Computed values

Formula  Space group  System  Functional  Remark  Result  measured
CaCu2In  Pmma  -  r²SCAN  -  a 5.151 Å; b-axis length 4.102 Å; c 7.226 Å; density ρ 6.135 g/cm³; mean NN distance 2.657 Å; minimum interatomic distance 2.522 Å  -
In5GaSb6  Cm  As atom occupying a Sb lattice site (As_Sb) (site 4 of 6), sublattice concentration 1/18  GGA-PBEsol  -  substitution energy -0.20 eV  -
TaMo  P4/nmm  (100) surface, 8.0 Å film  GGA-PBEsol  -  density of electronic states g(E) within roughly 0.2 eV on either side of the Fermi level 1.043 states/eV per atom  -
ScZrIrAg  F-43m  -  PET-MAD-S 1.6 (machine-learned potential)  -  bulk modulus B0 133 GPa  -
Ag2InBS4  I-4  (100) face, d_slab = 5.5 Å  r²SCAN+D4  -  valence band maximum below the vacuum level 5.58 eV  -
Ca6Sn2NF  I4/mmm  Sb atom occupying a Sn lattice site (Sb_Sn), sublattice concentration 1/6  HSE  -  substitution energy -0.13 eV  -
TaNb5Te8  Pm  -  PET-OMat-S (machine-learned potential)  -  bulk modulus B0 59 GPa  -
K2VFCl4  P4/mmm  neutral vanadium vacancy (Vac_V), 32-atom supercell  vdW-DF-cx  -  density of electronic states g(E) within roughly 0.4 eV on either side of the Fermi level 0.448 states/eV per atom; spin polarization near EF 68.36 %; total spin magnetic moment of the cell 3.145 μB; maximum spin magnetic moment on a single atom 1.087 μB  -
CaAgSb  Pnma  (010) face, d_slab = 9.1 Å  HSE  -  calculated smallest direct gap 0.869 eV  -
Sc5ZrRh4  P4/mmm  (110) face, d_slab = 9.0 Å  HSE  -  calculated Eg 0.00 eV  -
FePtNi  P4mm  neutral Pt vacancy (V_Pt) (next to 5 Fe and 8 Pt), 24-atom supercell  GGA-PBEsol  -  density of electronic states g(E) within roughly 0.4 eV on either side of the Fermi level 1.276 states/eV per atom; spin polarization near EF -36.17 %; total spin magnetic moment of the cell 28.62 μB; maximum spin magnetic moment on a single atom 2.827 μB  -
Pd6SnTe2  Cm  Ga substituting for Sn, 1 in 4  GGA-PBEsol  -  density of electronic states g(E) within roughly 0.4 eV on either side of the Fermi level 0.432 states/eV per atom  -
Ni  Fm-3m  -  LDA  -  calculated Eg 0.00 eV  band gap = 0 eV (a metal, no gap)
ZrPd2Sb  P63/mmc  neutral antisite Sb on the Pd sublattice (Sb_Pd), 32 atoms per supercell, pure elements as reference  HSE  doubtful: it includes the strain energy of another functional's geometry  formation energy 2.29 eV  -
Hf6CoSe2  P31m  Br atom occupying a Se lattice site (Br_Se), sublattice concentration 1/6  HSE  -  density of electronic states g(E) within roughly 0.4 eV on either side of the Fermi level 0.477 states/eV per atom  -
NbW2S3Te3  Cm  freestanding sheet, number of layers: 2  rVV10  -  cleavage energy Ecl 0.45 J m⁻²  -
CaLa4Te5  I4/mmm  (110) face, d_slab = 12.7 Å  GGA-PBEsol  -  work function φ 2.99 eV  -
K2AuSb  Cmcm  neutral antisite Au on the K sublattice (Au_K), 32 atoms per supercell, pure elements as reference  r²SCAN+D3(BJ)-ATM  doubtful: it includes the strain energy of another functional's geometry  formation energy 1.12 eV  -
Mg3Ir2Ag  P4/mmm  (110) face, d_slab = 9.0 Å  PET-OMat-S (machine-learned potential)  -  E_surf 1.32 J m⁻²  -
MgHf2C  P63/mmc  Cd substituting for Mg, 1 in 8  HSEsol  -  density of electronic states g(E) within roughly 0.4 eV on either side of the Fermi level 0.467 states/eV per atom  -
Zn2HgSe3  P1  -  rev-vdW-DF2  -  volume per atom 22.7 A^3/atom  -
Ba2MgB2S6  C2/m  (100) surface, 14.9 Å film  MGGAC  -  valence band maximum below the vacuum level 4.71 eV  -
Li2PdTeO6  R3  neutral Pd interstitial (Pd_i), 40 atoms per supercell, pure elements as reference  AM05  doubtful: it includes the strain energy of another functional's geometry  formation energy 3.47 eV  -
ZrPtSi  P63mc  -  GGA-PBEsol  -  density of electronic states g(E) within roughly 0.4 eV on either side of the Fermi level 0.271 states/eV per atom  -